First-principles data

hybrid DFT (HSE06) gives Ba2CaMg3 in No. 123 a bulk modulus B of 18 GPa.
RPA@r2SCAN predicts that HfScNbB6 in No. 187 has a Sc2NbB6–Hf2NbB6 mixing energy (P6/mmm endmembers as reference) of -26.86 meV per atom.
In experiments on MgZn2O3 (alloy, P63mc), the band gap is 3.99 eV (film, optical transmission). optB88-vdW gives the point defect In_Zn in MgZn2O3 in No. 139 (1/10 substitution) a calculated maximum gap around the Fermi energy of 1.306 eV and a calculated energy gap between occupied and unoccupied states of 0.000 eV.
PET-OMat-S (machine-learned potential) gives the neutral point defect Mo_W in WMo2S5Te in No. 156 (63-site supercell, all Δμ = 0 relative to the elemental phases) (remark: doubtful: it includes the strain energy of another functional's geometry) a formation energy of -0.21 eV.
PBEsol+DMFT gives a (100)-oriented surface of YMn2Ge2 in No. 139 (7.8-Å-thick slab) a maximum long-time d-shell magnetic moment in the paramagnetic phase of 3.049 μ_B and a largest instantaneous d-shell magnetic moment of 3.299 μ_B.
optB86b-vdW predicts that Ca2Pd2Bi in No. 127 has a D(E) averaged from about 0.2 eV below to about 0.2 eV above EF of 0.425 states/eV per atom.
BLYP predicts that Hf2NiGe2 in No. 12 has a D(E) averaged from about 0.2 eV below to about 0.2 eV above EF of 0.511 states/eV per atom.
HSEsol predicts that Au3InGaSb in No. 11 has a D(E) averaged from about 0.4 eV below to about 0.4 eV above EF of 0.313 states/eV per atom.
DFT (PBEsol) gives the point defect Rh_Ti (3-fold site) in Ti8C5 in No. 166 (1/16 substitution) a D(E) averaged from about 0.4 eV below to about 0.4 eV above EF of 0.515 states/eV per atom.
DFT (PBEsol) gives the point defect Y_Ta in TaB2 in No. 164 (1/18 substitution) a D(E) averaged from about 0.4 eV below to about 0.4 eV above EF of 0.305 states/eV per atom.
DFT-LDA predicts that an isolated sheet of W2SnS4Se2 in No. 8 (1 monolayer) (remark: doubtful) has an electron affinity of 5.38 eV.
DFT (r2SCAN) gives the neutral point defect Va_Ta in TaNb2W4Mo in No. 47 (cell size N_atoms = 32) a D(E) averaged from about 0.4 eV below to about 0.4 eV above EF of 0.595 states/eV per atom.
hybrid DFT (HSE06) gives the neutral point defect Zn_i in CdHg4ZnS6 in No. 8 (cell size N_atoms = 36) a calculated maximum gap around the Fermi energy of 0.985 eV and a calculated energy gap between occupied and unoccupied states of 0.000 eV.
hybrid DFT (HSE06) predicts that the point defect Te_Sb in Ba4SbBiO in No. 107 (1/5 substitution) (remark: doubtful: the cells may be in different spin or electronic states, so their differences needn't come from the stated change) has a calculated maximum gap around the Fermi energy of 0.929 eV and a net spin magnetic moment per cell of 1 μ_B.
r2SCAN+rVV10 gives Y8GaSb3Te4 in R-3m a D(E) averaged from about 0.4 eV below to about 0.4 eV above EF of 0.277 states/eV per atom.
DFT (PBEsol) gives a (001) thin film of Zn3In (around 8 angstroms thick, outermost indium swapped out for aluminum) a D(E) averaged from about 0.2 eV below to about 0.2 eV above EF of 0.339 states/eV per atom.
r2SCAN+D3(BJ)-ATM gives a (11-20)-oriented surface of InBiO2 in No. 166 (8.4-Å-thick slab) a work function of 3.86 eV.
DFT (PBEsol) gives a (010) thin film of Au4CuGa (film thickness ca. 11 Å, Miller indices {001} referred to the underlying tetragonal lattice) a calculated band gap of 0.00 eV.
DFT (r2SCAN) gives a (100)-oriented surface of V5Ga3 in No. 119 (3.6-Å-thick slab) a surface energy per unit area of 2.27 J m-2.
DFT (PBEsol) gives the neutral point defect Al_Cu (next to 6 Al, 4 Cu and 2 Ni) in NiCu5Al4 in No. 8 (30-site supercell, all Δμ = 0 relative to the elemental phases) a formation energy of 0.19 eV.
r2SCAN+rVV10 gives a (001)-oriented surface of Pt6Ni2Al in No. 12 (7.7-Å-thick slab) (remark: doubtful: it includes the strain energy of another functional's geometry) a surface energy per unit area of 2.71 J m-2.
MS-PBEl predicts that Ti4Co in No. 87 has a D(E) averaged from about 0.4 eV below to about 0.4 eV above EF of 1.237 states/eV per atom.
PET-OMat-S (machine-learned potential) gives the (110) surface of Zr2InAl in Pmmm (7.5 Å film) a surface energy per unit area of 1.24 J m-2.
DFT (PBEsol) predicts that the neutral point defect Va_Rh in RhCo2Al3 in No. 123 (cell size N_atoms = 24) has a D(E) averaged from about 0.4 eV below to about 0.4 eV above EF of 0.481 states/eV per atom, a spin polarization near the Fermi level of 6.59 %, a net spin magnetic moment per cell of 1.048 μ_B and a maximum local spin moment of 0.185 μ_B.